Formula	Space group	Case	expt.	Theory	Remark	Result
SrSi<sub>4</sub>O<sub>9</sub>	P321	-	-	r²SCAN	-	phonon mean free path at which the normalized cumulative κ<sub>L</sub> reaches 0.5 (BTE with r2SCAN, T = 300 K) 7.9 nm; four-phonon scattering rate of heat-carrying phonons normalized to their total rate at 300 K (Boltzmann equation, r2SCAN functional) 7.2 %
MgAuZn	Cmcm	-	-	r²SCAN	-	volume 18 Å³ per atom
Pd8Au2Ge	C2/m	-	-	r2SCAN, with independent particles	-	193 nm k value of the film 1.53; index of refraction of the film at 193 nm 1.33
Cu3MgV4O14	P1	temperature: 300	-	GGA-PBEsol	-	proportion of heat-carrying phonon scattering caused by 4-phonon interactions at 300 K (Peierls-Boltzmann equation, DFT-PBEsol) 30.6 %; thermal-conductivity-weighted median phonon mean free path Λ<sub>50</sub> at 300 K (Boltzmann transport, PBEsol) 8.0 nm
SrGa3Ge	I4mm	wavelength: 633, thickness: 10	-	r2SCAN+rVV10	-	CIE b* -1; C* (CIE L*C*h) 2; planar-surface α<sub>s</sub> 37 %; visible light transmittance of a film 10 nm thick 17 %; width of the hyperbolic energy window 0.00 eV; reflectivity difference ΔR between polarisations at λ = 633 nm 10 points
Mg3Sb2	P-3m1	-	formation enthalpy = -71.74 kcal/mol (α, 298 K)	r2SCAN+rVV10	-	formation energy -0.5 eV atom⁻¹
CuCd<sub>3</sub>InS<sub>5</sub>(001)	P1	-	-	r²SCAN	may be polar	E<sub>surf</sub> 0.5 J/m²
Sc<sub>4</sub>Pt<sub>3</sub>Ga	Im-3m	-	-	r2SCAN, from the optical spectrum	-	ω<sub>p</sub>,intra 5.07 eV
ordered Bi<sub>2</sub>Te<sub>2.5</sub>S<sub>0.5</sub>	Cm	-	-	r2SCAN, of the electrons alone, at long wavelengths	-	n<sub>max</sub> − n<sub>min</sub> 1.078; refractive index 4.595
Cu2HgSiTe2Se2	C2	-	-	HSE	-	calculated direct band gap 0.84 eV; calculated energy gap including spin-orbit interaction 0.73 eV
Ca4Ta2O9	P-3c1	-	-	r²SCAN	-	lattice contribution to the thermal conductivity along a at 300 K (Boltzmann transport, r2SCAN functional) 4.72 W/mK; κ<sub>L</sub> along b at 300 K (r2SCAN, phonon BTE) 4.72 W/mK; κ<sub>L</sub> along c at 300 K (r2SCAN-BTE) 5.08 W/mK; phonon mean free path at which the normalized cumulative κ<sub>L</sub> reaches 0.5 (BTE with r2SCAN, T = 300 K) 43.5 nm; isotope-pure κ<sub>ph</sub> at T = 300 K, averaged over directions (BTE, r2SCAN) 4.89 W/mK; four-phonon scattering rate of heat-carrying phonons normalized to their total rate at 300 K (Boltzmann equation, r2SCAN functional) 4.1 %
BaY<sub>2</sub>S<sub>4</sub>	Pnma	-	-	evGW0	-	calculated energy gap 3.5 eV
NaZn<sub>2</sub>GaTe<sub>4</sub>	I-42m	-	-	HSE	-	calculated energy gap 1.9 eV
Ho6TaO12	R-3	-	-	r2SCAN with the gap of HSE06, with independent particles	-	193 nm k value of the film 0.31; index of refraction of the film at 193 nm 2.57
Ba<sub>3</sub>Si<sub>2</sub>As<sub>4</sub>	C2/c	-	-	r²SCAN	-	shear modulus 25 GPa; E 62 GPa
LaY<sub>2</sub>Pd	Pnma	-	-	r2SCAN, with independent particles	-	193 nm k value of the film 1.49; index of refraction of the film at 193 nm 0.98
CaRh<sub>5</sub>As<sub>2</sub>	Immm	-	-	r²SCAN	-	ρ<sub>calc</sub> 8.95 g/cm^3; energy above the lowest-energy combination of other phases 65 meV per atom; cohesive energy 4.94 eV atom⁻¹; N(E<sub>F</sub>) 0.57 per eV per atom
BaZrTe<sub>3</sub>	Pnma	temperature: 300, grain: 20	-	Boltzmann equation in PET-MAD, on a structure that the potential relaxed and DFT didn't	-	fractional contribution of the wave-like channel to κ<sub>ph</sub> at T = 300 K from the BTE using a machine-learning potential (MLP) 11.82 %; four-phonon scattering rate normalized to the total rate for heat-carrying phonons at 300 K (BTE with MLP force constants) 6.9 %; phonon MFP at 50% of cumulative κ<sub>L</sub> at 300 K from the Boltzmann transport equation with an MLIP 13.4 nm; κ<sub>L</sub> along a at 300 K (MLIP, BTE) 0.90 W/mK; κ<sub>ph</sub>,b (300 K, MLIP + BTE) 1.83 W/mK; lattice thermal conductivity κ<sub>L</sub> in the c direction at 300 K from the phonon BTE with a machine learning interatomic potential 0.74 W/mK
Bi<sub>6</sub>TiO<sub>8</sub>(PO<sub>4</sub>)<sub>2</sub>	C2	-	-	an independent-particle absorption spectrum (r2SCAN, shifted to HSE06's gap)	-	calculated offset of the absorption edge above E<sub>g</sub> 0.35 eV; refractive-index anisotropy at 589 nm 0.063; refractive index at a wavelength of 589 nm 2.18
InGaSe3	P61	-	-	r2SCAN+rVV10, averaged at 300 K	-	⟨m<sub>h</sub>*⟩ 2.15 mₑ
Pt<sub>2</sub>GaSb	P-6m2	-	-	r2SCAN+rVV10, for the best-conducting or the mean polarisation	above a zero of ε1 at 3.52 eV that is too damped to count	lowest plasmon resonance energy (max-conductivity or avg. polarization) 15.71 eV
Cu<sub>4</sub>HfSe<sub>4</sub>	I-42m	-	-	derived from AMSET without the carriers' screening of phonons (r2SCAN's bands fitted to HSE06's, with spin-orbit coupling), and from the phonons' Boltzmann equation (r2SCAN)	-	maximum n-type thermoelectric figure of merit at 600 K (κ<sub>L</sub> scaled from 300 K) 0.609
HfMoTc	Cmcm	-	-	r2SCAN+rVV10, from the optical spectrum	-	ω<sub>p</sub>,intra 3.76 eV
In<sub>2</sub>PbSe(213)	I-42d	-	-	r2SCAN+rVV10	-	E<sub>surf</sub> 0.5 J/m²
ScRuZn<sub>2</sub>(213)	I4/mmm	-	-	r²SCAN	-	E<sub>surf</sub> 1.8 J/m²
BaCo<sub>3</sub>(P<sub>2</sub>O<sub>7</sub>)<sub>2</sub>	P2<sub>1</sub>/c	-	-	r2SCAN+U	-	shear modulus 46 GPa; E 119 GPa
Rb<sub>2</sub>GeSe<sub>3</sub>	C2/m	-	-	HSE	-	calculated direct band gap 2.61 eV; ρ<sub>calc</sub> 3.70 g/cm^3; energy above the lowest-energy combination of other phases -21 meV per atom
sulvanite-type Cu<sub>3</sub>TaTe<sub>4</sub>	-	temperature: 300, mass of: Ta, mass: 28.0	-	Boltzmann equation in r2SCAN, with Ta's mass set to 28	-	directionally averaged κ<sub>L</sub> at 300 K from the r2SCAN phonon BTE with one element's mass altered 4.88 W/mK; lattice thermal conductivity along the most conductive direction at 300 K (BTE, r2SCAN, atomic mass of one element changed) 4.88 W/mK; r2SCAN BTE phonon thermal conductivity κ<sub>ph</sub> in the direction of poorest heat conduction at 300 K, with one element assigned a different mass 4.88 W/mK; κ<sub>L</sub>,max/κ<sub>L</sub>,min at 300 K (r²SCAN, BTE, mass of one element modified) 1.00; mean phonon thermal conductivity of the isotopically pure crystal at 300 K from the Boltzmann transport equation in r2SCAN, with the mass of one element altered 4.96 W/mK; average frequency-normalised phonon broadening at 300 K from Boltzmann transport in r2SCAN with a modified mass for one element 1.06 %
Ba<sub>2</sub>GdNbO<sub>6</sub> double perovskite	I4/m	-	volume = 15.33 Å³/atom (diffraction)	r²SCAN	-	volume 15 Å³ per atom
NdScI<sub>3</sub>	C2/m	-	-	r2SCAN+rVV10	-	lattice contribution to the thermal conductivity along a at 300 K (Boltzmann transport, r2SCAN functional) 0.58 W/mK; κ<sub>L</sub> along b at 300 K (r2SCAN, phonon BTE) 3.43 W/mK; κ<sub>L</sub> along c at 300 K (r2SCAN-BTE) 0.94 W/mK; phonon mean free path at which the normalized cumulative κ<sub>L</sub> reaches 0.5 (BTE with r2SCAN, T = 300 K) 21.9 nm; isotope-pure κ<sub>ph</sub> at T = 300 K, averaged over directions (BTE, r2SCAN) 1.84 W/mK; four-phonon scattering rate of heat-carrying phonons normalized to their total rate at 300 K (Boltzmann equation, r2SCAN functional) 6.0 %
In2AlAs3	I-4m2	-	-	r2SCAN+rVV10	-	lattice contribution to the thermal conductivity along a at 300 K (Boltzmann transport, r2SCAN functional) 20.22 W/mK; κ<sub>L</sub> along b at 300 K (r2SCAN, phonon BTE) 20.22 W/mK; κ<sub>L</sub> along c at 300 K (r2SCAN-BTE) 12.76 W/mK; phonon mean free path at which the normalized cumulative κ<sub>L</sub> reaches 0.5 (BTE with r2SCAN, T = 300 K) 268.3 nm; isotope-pure κ<sub>ph</sub> at T = 300 K, averaged over directions (BTE, r2SCAN) 17.76 W/mK; four-phonon scattering rate of heat-carrying phonons normalized to their total rate at 300 K (Boltzmann equation, r2SCAN functional) 15.2 %
LaCoNiAs<sub>2</sub>(101)	P4/nmm	non-spin-polarized	-	r²SCAN	-	E<sub>surf</sub> 1.2 J/m²